{"formula": "tetragonal NbN (niobium nitride)", "sg": "I41md", "expt.": "NbN (Fm-3m): volume = 10.47 Å³/atom (diffraction)", "xc": "CHGNet 0.3.0 (machine-learned potential)", "volume [Å³/atom]": 11.1}
{"formula": "rhombohedral H2HfO6W", "sg": "R-3", "xc": "PET-OMAD-S (machine-learned potential)", "volume [Å³/atom]": 8.9}
{"formula": "B1 strontium selenide", "case": "+3% biaxial strain in the (001) plane", "expt.": "unstrained SrSe (Fm-3m): volume = 30.23 Å³/atom (diffraction)", "xc": "PET-MAD-S 1.6 (machine-learned potential)", "volume [Å³/atom]": 32.4}
{"formula": "orthorhombic ordered Cd0.2Hg0.2Mg0.6Se", "sg": "Imm2", "xc": "PET-MAD-S 1.6 (machine-learned potential)", "volume [Å³/atom]": 27.5}
{"formula": "tetragonal Cs2AgSbCl6 (cesium silver antimony chloride)", "sg": "P4/mmm", "case": "at 6 GPa", "expt.": "Cs2AgSbCl6 (Fm-3m) at ambient pressure: volume = 30.32 Å³/atom (213 K, diffraction)", "xc": "PBE", "volume [Å³/atom]": 27.2}
{"formula": "zinc-blende GaSb", "sg": "F-43m", "xc": "WC", "volume [Å³/atom]": 28.4}
{"formula": "FeCoNi", "sg": "P2/m", "xc": "MACE-MPA-0 (machine-learned potential)", "volume [Å³/atom]": 11.4}
{"formula": "trigonal As5Ga5InSb", "sg": "P3m1", "case": "+1% biaxial strain in the (0001) plane", "xc": "PET-MAD-S 1.6+D3(BJ) (machine-learned potential)", "volume [Å³/atom]": 24.7}